Simulation summary

V<sub>O</sub><sup>×</sup> (site 6 of 6) in monoclinic CdSnO<sub>2</sub> in Pm, #6 (periodic cell with 24 atoms) was studied in r²SCAN+rVV10, where its computed widest band gap in the vicinity of the Fermi level equals 0.446 eV and its computed energy of the lowest unoccupied state relative to the highest occupied state equals 0.446 eV. Ga7AlSe6S2 in P3m1 was studied in TASK, where its computed widest band gap in the vicinity of the Fermi level equals 1.962 eV and its computed energy of the lowest unoccupied state relative to the highest occupied state equals 1.962 eV. Within B3LYP, N<sub>O</sub> (next to 1 Mg and 3 Sn) in orthorhombic MgSnO<sub>2</sub> in Ama2, #40 (1 of 16 replaced) is found to have a computed widest band gap in the vicinity of the Fermi level of 1.839 eV, a computed energy of the lowest unoccupied state relative to the highest occupied state of 1.207 eV, a total magnetic moment per cell of 1 Bohr magnetons and a maximum spin magnetic moment on a single atom of 0.295 Bohr magnetons. Tl<sub>In</sub> in chalcopyrite CuInTe<sub>2</sub> (1 of 10 replaced) was studied in DD-PBE0, where its computed widest band gap in the vicinity of the Fermi level equals 0.537 eV and its computed energy of the lowest unoccupied state relative to the highest occupied state equals 0.537 eV. Experimentally, undoped CuInTe2 (I-42d) has a band gap of 0.95 eV. Within HSE06, V<sub>N</sub><sup>×</sup> (site 3 of 4) in rhombohedral ordered Sn<sub>1.5</sub>GeSi<sub>0.5</sub>N<sub>4</sub> in R3m, #160 (periodic cell with 56 atoms) is found to have a computed widest band gap in the vicinity of the Fermi level of 0.806 eV, a computed energy of the lowest unoccupied state relative to the highest occupied state of 0.158 eV and a maximum spin magnetic moment on a single atom of 0.124 Bohr magnetons. Within r²SCAN+D3(BJ), As<sub>Se</sub> (site 3 of 4) in triclinic ordered GaTe<sub>0.375</sub>Se<sub>0.5</sub>S<sub>0.125</sub> in P1, #1 (1 of 8 replaced) (remark: doubtful: the moment doesn't fit the electron count, so bands are partly filled on this k-mesh) is found to have a computed widest band gap in the vicinity of the Fermi level of 0.784 eV and a computed energy of the lowest unoccupied state relative to the highest occupied state of 0.000 eV. Te<sub>Cd</sub><sup>×</sup> (site 4 of 4) in monoclinic ordered Mg<sub>0.2</sub>Cd<sub>0.8</sub>Se<sub>0.4</sub>Te<sub>0.6</sub> in Cm, #8 (periodic cell with 30 atoms) was studied in HSE06, where its computed widest band gap in the vicinity of the Fermi level equals 1.465 eV and its computed energy of the lowest unoccupied state relative to the highest occupied state equals 1.465 eV. Within r²SCAN, P<sub>O</sub> (next to 1 Te) in γ-TeO<sub>2</sub> in P2<sub>1</sub>2<sub>1</sub>2<sub>1</sub>, #19 (6.25% P-doped) is found to have a computed widest band gap in the vicinity of the Fermi level of 1.119 eV and a computed energy of the lowest unoccupied state relative to the highest occupied state of 1.002 eV. As measured, undoped TeO2 (P41212) has an optical gap of 3.5 eV.